- KCrO3F (space group Cc): r2SCAN+rVV10 volume 15.5 Å³/atom
- thorium palladium arsenide ThPdAs (space group P6$_{3}$/mmc): r²SCAN volume 21.6 Å³/atom
- plutonium ruthenium silicide PuRu$_{2}$Si$_{2}$ (space group I4/mmm): r²SCAN volume 16.9 Å³/atom
- zinc manganese fluoride ZnMnF$_{4}$ (space group P2/c): r2SCAN+U volume 12.1 Å³/atom
- barium magnesium beryllium phosphide Ba$_{2}$MgBe$_{3}$P$_{4}$ (space group C222): r2SCAN+rVV10 volume 19.4 Å³/atom
- SmMgSn$_{2}$ intermetallic (space group P4/mmm): r²SCAN volume 25.3 Å³/atom
- Na$_{4}$H(OH)$_{3}$ (space group Pm): GGA-PBE volume 14.1 Å³/atom
- barium lead oxide BaPb$_{2}$O$_{3}$ (space group Cm): r2SCAN+rVV10 volume 19.3 Å³/atom
- AgAuF9 (space group P1): GGA-PBE volume 17.1 Å³/atom
- LiReO$_{2}$F$_{4}$ (space group P$\bar{4}$2$_{1}$m): r2SCAN+rVV10 volume 11.8 Å³/atom
- TaSe$_{2}$ (tantalum diselenide) (space group Pnnm): GGA-PBE volume 22.6 Å³/atom; vs measured: TaSe2 (P63/mmc): volume = 21.67 Å³/atom (diffraction)
- Be$_{3}$SbN$_{3}$ (space group P$\bar{3}$): r2SCAN+rVV10 volume 11.4 Å³/atom
- LiNbN2 (space group P21/m): r²SCAN volume 10.5 Å³/atom
- Lu3Rh9Sn3Si2 (space group P-62m): r²SCAN volume 16.5 Å³/atom
- vacancy-ordered double perovskite cesium hexabromoplatinate (space group Fm$\bar{3}$m): r2SCAN+rVV10 volume 33.0 Å³/atom
- RbHgCl3 (space group Pm-3m): r²SCAN volume 29.6 Å³/atom
- tungsten manganese boride WMnB$_{2}$ (space group I$\bar{4}$m2): r²SCAN volume 9.4 Å³/atom
- double perovskite barium manganese tungstate: GGA-PBE volume 14.1 Å³/atom
- NaAsSe$_{2}$ (space group Cc): r2SCAN+rVV10 volume 25.8 Å³/atom; vs measured: NaAsSe2 (Pc): volume = 25.47 Å³/atom (100 K, diffraction)
- niobium ruthenium arsenide NbRuAs (space group F$\bar{4}$3m): GGA-PBEsol volume 17.1 Å³/atom
- SiO$_{2}$ (silica) (space group I4/mcm): r2SCAN0 volume 12.7 Å³/atom; vs measured: SiO2 (P3221): volume = 12.57 Å³/atom (diffraction)
- tantalum iron nickel boride Ta$_{4}$FeNiB$_{4}$ (space group P4/mnc): r²SCAN volume 11.2 Å³/atom
- ZrCI (space group C2/m): r2SCAN+rVV10 volume 21.2 Å³/atom
- Sr2MnSnO6 (space group R-3): r²SCAN volume 12.1 Å³/atom
- barium thorium iodide BaThI$_{6}$ (space group C2): r²SCAN volume 54.1 Å³/atom
- LiNbWO6 (space group P-421m): r²SCAN volume 11.3 Å³/atom; vs measured: volume = 11.29 Å³/atom (diffraction)
- samarium silver arsenide SmAgAs$_{2}$ (space group P4/nmm): r²SCAN volume 21.2 Å³/atom
- BaGdCuO$_{2}$(BO$_{3}$) (space group P4bm): r²SCAN volume 12.4 Å³/atom
- ScZr2Ni9 (space group P63/mmc): r²SCAN volume 12.7 Å³/atom
- MgZnS2 (space group I-42d): r2SCANh volume 21.1 Å³/atom
- potassium yttrium iridium oxide K$_{3}$YIr$_{2}$O$_{9}$ (space group P6$_{3}$/mmc): r²SCAN volume 14.7 Å³/atom
- ScNiGeH (space group P4/nmm): r²SCAN volume 12.2 Å³/atom